Computed values

r2SCAN run on orthorhombic YThPd2 (space group Amm2) finished: ρλ figure of merit along the worst transport axis = 17.0 ×10⁻¹⁶ Ω m²
r2SCAN run on ScGa2Al (space group P4/mmm) finished: mean Bader charge on scandium atoms = 1.34 e, mean Bader charge on gallium atoms = -0.80 e, mean Bader charge on aluminum atoms = 0.26 e
r2SCAN run on RuZn5 (space group Immm) finished: mean Bader charge on ruthenium atoms = -0.60 e, mean Bader charge on zinc atoms = 0.12 e
r2SCAN run on cubic manganese (space group P4132) finished: elastic shear modulus = 70.8 GPa, Young modulus = 158 GPa, Poisson's coefficient ν = 0.12, ρ = 6.39 g/cm^3, bulk modulus B = 68.7 GPa, universal elastic anisotropy index = 0.08 [expt.: density 7.29 g/cm³ (β); Mn (A12, I-43m): Poisson's ratio 0.236; Mn (I-43m): bulk modulus 131 GPa (powder, X-ray diffraction in a diamond anvil cell to 42 GPa); Mn (complex cubic, I-43m): shear modulus 82.6 GPa (polycrystal); Mn (cubic): Young's modulus 198 GPa]
r2SCAN run on cubic La2Y2Pt3 (space group I213) finished: atomic volume = 25.5 Å3/atom
r2SCAN run on orthorhombic Hf5Ru6Sb (space group Immm) finished: DOS at the Fermi level (SOC included) = 0.42 per eV per atom
r2SCAN run on orthorhombic Re5Co2P12 (space group Pnnm) finished: formation energy per atom = -0.47 eV/atom
r2SCAN run on monoclinic Sr3Ga4Si2 (space group C2/m) finished: imaginary dielectric function ε_2 (interband only) at 3 eV = 15, imaginary dielectric function ε_2 (interband only) at 5 eV = 6.7
r2SCAN run on tetragonal Ti5NbIn4 (space group P4/mmm) finished: logarithmic derivative of the magnetic moment with respect to volume = 3.53, bulk modulus B = 97.4 GPa
r2SCAN run on orthorhombic BaLaPd2In4 (space group Amm2) finished: ρλ figure of merit along the worst transport axis = 24.4 ×10⁻¹⁶ Ω m²
r2SCAN+rVV10 run on monoclinic YbSbI6 (space group C2) finished: density of states at the Fermi energy = 0.88 per eV per atom
r2SCAN run on orthorhombic ScPd3Cu2 (space group Cmmm) finished: unscreened plasma energy of the conduction electrons = 3.40 eV, smallest principal value of unscreened ħω_p = 2.85 eV, negative of the ratio of the real to the imaginary part of the permittivity at 633 nm = 0.16, opaque-surface solar absorptance α_sol = 40 %, VLT (10 nm film) = 25 %, hyperbolic bandwidth = 0.00 eV